First-principles data

compound & space group & expt. & functional & remark & average volume per atom [Å3/atom] \\
\hline
BaAu3Si & P4/nmm & - & DFT-r2SCAN & - & 22.8 \\
trigonal IrRu$_3$Cu$_2$ & P$\bar{3}$m1 & - & MACE-MPA-0 (machine-learned potential) & - & 13.6 \\
Cu2MgSnSTe3 & Cm & - & DFT-r2SCAN & - & 27.3 \\
orthorhombic ordered SnS$_{0.5}$Se$_{1.5}$ & Pmn2$_1$ & - & rev-vdW-DF2 & - & 25.7 \\
monoclinic In$_3$P$_2$As & C2 & - & PET-OMAD-S (machine-learned potential) & - & 26.3 \\
monoclinic Co$_3$Pt$_2$Cu$_7$ & P2/m & - & DFT-r2SCAN & - & 12.1 \\
Zr2Pt12CuAg & I4/mmm & - & EAM (force field) & - & 15.8 \\
CuNiZn2Ge & P2/m & - & DFT-PBEsol & - & 13.7 \\
monoclinic SrYAu$_2$Zn$_2$ & C2/m & - & DFT-HSE06 & - & 23.4 \\
tetragonal Y$_5$SnS$_4$ & I4/m & - & MACE-MPA-0 (machine-learned potential) & - & 23.0 \\
orthorhombic Sn$_6$PbGeSi$_4$ & C222 & - & DFT-PBEsol & doubtful: it relaxed to a cell whose proportions differ from the given one's by over 8% & 28.8 \\
rhombohedral Ba$_2$BiSbO$_6$ & - & volume 15.66 Å³/atom (diffraction) & SevenNet-0 (machine-learned potential) & - & 16.3 \\